CoWGe [P63mc, No. 186] was studied in PBEsol, where its formation energy per atom equals -0.01 eV per atom.

When GaCsTe2 (C2/c) is measured, the volume is 38.40 Å³/atom (diffraction). GaCsTe2 [P42/m, No. 84] was studied in vdW-DF3-opt2, where its cell volume per atom equals 51.9 Å3/atom.

HgK2SiSe4 [I-42m, No. 121] (uniaxial strain ∥ [001]: -1.2%) was studied in r2SCAN, where its static k value equals 10.6.

Within PBEsol, Sr3CaS4 [P4/mmm, No. 123] is found to have a cell volume per atom of 25.7 Å3/atom.

In the lab, unstrained InSb (sphalerite, F-43m) shows a band gap of 0.17 eV (300 K, direct). InSb-IV [Cmcm] (-1.2% uniaxial strain along [100]) was studied in HSE06, where its calculated electronic band gap equals 0.00 eV.

Cu4PtMg [F-43m, No. 216] was studied in HSE06, where its calculated electronic band gap equals 0.00 eV.

InTeS [Cmcm, No. 63] (P = 4.5 GPa) was studied in PET-OMAD-S (machine-learned potential), where its cell volume per atom equals 23.6 Å3/atom.

Within PET-OMat-S (machine-learned potential), Sr5S4Se [C2/m, No. 12] is found to have a B0 of 45 GPa.

CoMoEuP2 [I-4m2, No. 119] (in the unit cell of EuFeCoP2) was studied in MACE-MPA-0 (machine-learned potential) (remark: without LO-TO splitting), where its highest Γ-point phonon frequency equals 417 1/cm.

Within SevenNet-0 (machine-learned potential), RbBrF2 [P63/mmc, No. 194] (under biaxial strain of +1% in the (0001) plane) is found to have a frequency of the lowest Γ-point optical mode (negative values denote imaginary frequencies) of 15.23 1/cm.

GaCuHf [P-6m2, No. 187] was studied in r2SCAN, where its N(E) within ~0.4 eV of EF equals 0.340 states/eV per atom and its highest zone-center phonon frequency of the computed cell equals 255.7 1/cm.

Zr4CSb2P [P-3m1, No. 164] was studied in LAK, where its cell volume per atom equals 20.2 Å3/atom.